Computed values

Crystal; Symmetry; Case; measured; Functional; Mean atomic volume [Å3/atom]
Sr2HfRuO6; I4/m; uniaxial strain ∥ [110]: +2.4%; -; SevenNet-l3i5 (machine-learned potential); 13.4
Li2AuP; P63/mmc; biaxially strained by -1.2% in the (0001) plane; -; MACE-MPA-0 (machine-learned potential); 15.3
ordered Sn0.25Ge0.25Si0.5O2; P2/m; biaxially strained by +1.2% in the (001) plane; -; MACE-MPA-0+D3(BJ) (machine-learned potential); 9.5
Ti5W3C4; R3m; biaxially strained by -0.5% in the (0001) plane; -; PET-MAD-S 1.6 (machine-learned potential); 12.7
PbSi3CGe3; Pmm2; -; -; PBEsol; 20.2
Pt3Ni2Ge2Si3; Cmmm; external pressure of 8 GPa; -; PBE+D3(BJ); 13.8
CuGaPCl; I212121; biaxially strained by -1% in the (001) plane; -; PET-OMAD-S (machine-learned potential); 20.0
B1 CdO; -; external pressure of 8 GPa; CdO (Fm-3m) at ambient pressure: volume = 12.95 Å³/atom (diffraction); r²SCAN; 12.6
L10 NiCo; P4/mmm; -; -; CHGNet 0.3.0 (machine-learned potential); 10.8
ordered Ba0.5Sr0.5Mg2; P63mc; -; -; r2SCAN+rVV10; 32.2
ordered Zn0.5Hg0.5Te; R3m; biaxially strained by -1% in the (0001) plane; -; LDA; 30.2
Sn2SbAsTe5; P3m1; -; -; rev-vdW-DF2; 31.1